Calculated properties

Compound  Space group  Case  Theory  Volume per atom [Å^3/atom]  experiment
Re2WS2Se4  No. 8  -  r2SCAN+D3(BJ)  20  -
Ca2HgF6  Immm  -  DFT (LDA)  13  -
ordered Hg0.75Zn0.25Se  No. 160  -  Stillinger-Weber (force field)  27  -
InLa3Ag2  No. 123  -  DFT-PBEsol  27  -
MgScTiCSn  Pmmm  +2.25% uniaxial strain along [010]  HSE03  17  -
ZnCdMg2Te4  No. 25  -  WC  32  -
barium molybdate  No. 141  -  DFT-PBEsol  19  BaMoO4 (I41/a): volume = 16.67 Å³/atom (298 K, diffraction)
α-CdSO4  Pmn21  -  DFT (r2SCAN)  12  volume = 12.12 Å³/atom (diffraction)
cubic zirconium trialuminide  -  P = 12 GPa  HISS  16  ZrAl3 (I4/mmm) at ambient pressure: volume = 17.28 Å³/atom (diffraction)
AgIr2  No. 139  -  DFT (r2SCAN)  15  -
RbMgP  P4/nmm  -  PBEsol+D3  25  -
AlBN2  R3m  at 5 GPa  DFT-PBEsol  8  -
nine-layer rhombohedral barium ruthenate  -  +0.8% strain applied along the [0001] axis  PET-MAD-S 1.6 (machine-learned potential)  14  unstrained BaRuO3 (R-3m): volume = 13.78 Å³/atom (diffraction)
WGeSi  No. 107  -  DFT (r2SCAN)  14  -
CdRuMg2  No. 44  -  DFT (r2SCAN)  17  -
In2SeS  Cm  +2% uniaxial strain along [010]  rev-vdW-DF2  26  -
fluorite-type cobalt disilicide  -  (001)-plane biaxial strain: -1%  GFN1-xTB (tight binding)  14  unstrained CoSi2 (Fm-3m): volume = 12.87 Å³/atom (diffraction)
ScLiCs2Cl6  No. 225  P = 1 GPa  PET-MAD-S 1.6 (machine-learned potential)  26  ScLiCs2Cl6 (R-3m) at ambient pressure: volume = 27.66 Å³/atom (diffraction)
Hg2Zn5STe6  R3m  -  DFT (r2SCAN)  29  -
KGeH3  R3m  -  DFT (LDA)  14  -
AgRbS  No. 194  -  hybrid DFT (HSE06)  27  -
NbIr  P4/mmm  -1.6% biaxial strain in the (110) plane  DFT-PBEsol  15  unstrained NbIr (P4/mmm): volume = 15.66 Å³/atom (diffraction)
BaMgAl  I4/mmm  -2% uniaxial strain along [110]  PET-OMAD-S (machine-learned potential)  31  -
ZrNb2Si6  C222  -  DFT (r2SCAN)  15  -
MgCs2Cl4  No. 139  -  hybrid DFT (HSE06)  32  MgCs2Cl4 (Pnma): volume = 34.72 Å³/atom (diffraction)
Sn3Si5GeC3  Cm  +3% biaxial strain in the (001) plane  DFT (LDA)  19  -
NaICl2  C2/c  -  hybrid DFT (HSE06)  32  -
ordered ZnS0.75Se0.25  No. 115  P = 16 GPa  CHGNet 0.3.0 (machine-learned potential)  18  -
Mo2CuAl  P4/mmm  -  hybrid DFT (HSE06)  14  -
Al3Co  No. 123  -  AM05  14  -
InAlSb2  R3m  -  DFT (r2SCAN)  32  -
rock-salt magnesium telluride  -  -  DFT-PBEsol  26  MgTe (P63mc): volume = 32.42 Å³/atom (diffraction)